Computed values

r2SCAN meta-GGA gives the (112̄0) surface plane of Sn₅STe₄ (R3̄m) (6.6 Å thick) an electron affinity (EA) of 4.08 eV.
r2SCAN meta-GGA predicts that the (100) surface plane of PbFCl-type gadolinium oxide chloride (7.8 Å thick) has a maximum spin magnetic moment on a single atom of 6.923 μB.
r2SCAN+D3(BJ)-ATM+SOC predicts that neutral antisite vanadium on the Ge sublattice in Ti₂VSi₂Ge (Cmmm) (supercell size: 36 atoms) has a DOS within ~0.4 eV of EF of 0.681 states/eV per atom.
DFT-LDA gives the (010) surface plane of MnCr₂TaO₈ (Cmmm) (9.6 Å thick) (remark: not the ground state) a work function Φ of 6.13 eV.
SevenNet-0 (machine-learned potential) gives Ti₃VCo₄ (P4/mmm) (remark: without LO-TO splitting) an ω_max(Γ) of 207 1/cm.
r2SCAN meta-GGA predicts that Pd₃PtZnCd (I4/mmm) has a Debye temperature ΘD from the average sound velocity of 275.6 K.
PET-OMat-S (machine-learned potential) predicts that a Cl substitutional on Se (site 2 of 6) in HfZrTaSe₆ (P3m1) (substituted fraction x = 1/24) (remark: doubtful: it includes the strain energy of another functional's geometry) has a substitutional energy of -0.64 eV.
DFT-LDA predicts that a neutral Mo vacancy (site 4 of 7) in WMo7N4 (Pmm2) (24-atom cell, from the pure elements) (remark: doubtful: it includes the strain energy of another functional's geometry) has a defect formation energy of 1.95 eV.
r2SCAN meta-GGA gives HfNi₉Si₂ (P4/mmm) a DOS within ~0.4 eV of EF of 0.555 states/eV per atom.
HISS gives the (100) surface plane of LaPdCuSn₂ (P4/nmm) (4.5 Å thick) a DOS within ~0.2 eV of EF of 0.553 states/eV per atom.
HSE06 hybrid DFT predicts that the (112̄0) surface plane of CaCu₂S₂ (P3̄m1) (15.4 Å thick) has a surface energy γ of 0.61 J/m2.
r2SCAN+D3(BJ)-ATM predicts that a neutral Cl vacancy in elpasolite Cs₂NaSbCl₆ (supercell size: 40 atoms) has a total magnetization of the cell of 1 μB and a maximum spin magnetic moment on a single atom of 0.380 μB.
vdW-DF-C09 predicts that the (110) surface plane of HfNi₈ (I4/mmm) (10.7 Å thick) has a work function Φ of 4.54 eV.
DFT (PBEsol) gives TaV₂Mn₃ (P4/mmm) a DOS within ~0.4 eV of EF of 0.512 states/eV per atom.
DFT-LDA predicts that a Ge substitutional on Al in ScAl₂Si (P4/mmm) (substituted fraction x = 1/16) (remark: doubtful: it includes the strain energy of another functional's geometry) has a substitutional energy of 0.13 eV.
r2SCAN meta-GGA predicts that a Zn substitutional on Cu in CaCu₂Si (P6₃/mmc) (substituted fraction x = 1/16) has a lattice constant a of 4.071 Å, a lattice parameter c of 9.924 Å, a mean distance between the dopant and its 6 nearest neighbours of 2.535 Å and a volumetric strain based on volume per atom of 0.445 %.
r2SCAN+rVV10 gives an O substitutional on N in CrNbCN (P4/mmm) (substituted fraction x = 1/8) a DOS within ~0.4 eV of EF of 0.346 states/eV per atom, a total magnetization of the cell of 0.000 μB and a maximum spin magnetic moment on a single atom of 2.708 μB.
BLYP gives a neutral Si vacancy (next to 5 Si, 2 Ta and 3 W) in TaWSi₄ (C2/m) (36-atom supercell, referenced to the pure elements) (remark: doubtful: it includes the strain energy of another functional's geometry) a defect formation energy of 1.34 eV.
DFT (PBEsol) gives a neutral Ti vacancy in Ti₂Ta₅ (I4/mmm) (in the tantalum-rich limit, using a cell of 35 atoms) (remark: doubtful: the cell's symmetry or starting geometry may have kept it from a lower structure) a defect formation energy of 1.56 eV.
r2SCAN+D3(BJ) predicts that Cd₂SnGePSb₃ (P1) (remark: doubtful: it includes the strain energy of another functional's geometry) has an E_form of -0.03 eV/atom.
r2SCAN meta-GGA gives Nb₂PtGa₃ (P6₃/mmc) a lattice constant a of 5.172 Å, a lattice parameter c of 8.027 Å, a D_calc of 10.54 g/cm³, a mean nearest-neighbor separation of 2.604 Å and a shortest interatomic distance of 2.483 Å.
MACE-MPA-0 (machine-learned potential) predicts that NiAuSnSb (P3m1) has an E_form of -0.21 eV/atom.
rMS-RPBEl predicts that the (110) surface plane of Au₃Ag₂ (I4/mmm) (8.1 Å thick) (remark: doubtful: it includes the strain energy of another functional's geometry) has a surface energy γ of 0.93 J/m2.
BEEF-vdW gives the (101̄0) surface plane of Ca₂MgAg₃ (P3̄m1) (4.3 Å thick) a DOS within ~0.2 eV of EF of 0.473 states/eV per atom.
r2SCAN meta-GGA gives a neutral O vacancy (6-fold site) in Na4NpO5 (I4/m) (30-atom cell, from the pure elements) (remark: doubtful: it includes the strain energy of another functional's geometry) a defect formation energy of 5.12 eV.
HSE06 hybrid DFT predicts that Fe₂CoNiGe₈ (Immm) (remark: doubtful) has a formation energy referenced to the Cmmm phases of FeCoGe₄ and FeNiGe₄ of 13.91 meV/atom.
HSE06 hybrid DFT predicts that a P substitutional on N (site 5 of 7) in Hf₃Zr₃TiN₇ (I4mm) (with 14.3% phosphorus) has a DOS within ~0.4 eV of EF of 0.275 states/eV per atom.
BLYP predicts that Ag substituting for Y in fergusonite YNbO4 (C2/c) (1 in 8) has a theoretical largest energy gap near the Fermi level of 2.894 eV and a theoretical highest occupied to lowest unoccupied eigenvalue gap of 0.404 eV. As measured, undoped YNbO4 (monoclinic fergusonite, C2/c) has a band gap of 4.55 eV (powder, UV-vis diffuse reflectance).
SevenNet-0 (machine-learned potential) gives ScIn₃Si₄O₁₄ (R3̄m) an E_form of -2.39 eV/atom.
DFT (PBEsol) predicts that neutral antisite Al on the Ti sublattice in Mg₂Ti₃AlS₈ (R3̄m) (28-atom supercell, referenced to the pure elements) has a defect formation energy of 0.86 eV.
DFT-LDA gives the (100) surface plane of TlSbF₆ (thallium(I) hexafluoroantimonate) (C2/m) (15.3 Å thick) an electron affinity (EA) of 4.92 eV.
DFT (PBEsol) predicts that Zn substituting for Al in rhombohedral LaAlO3 (R-3c) (1 in 14) has a substitutional energy of 6.44 eV.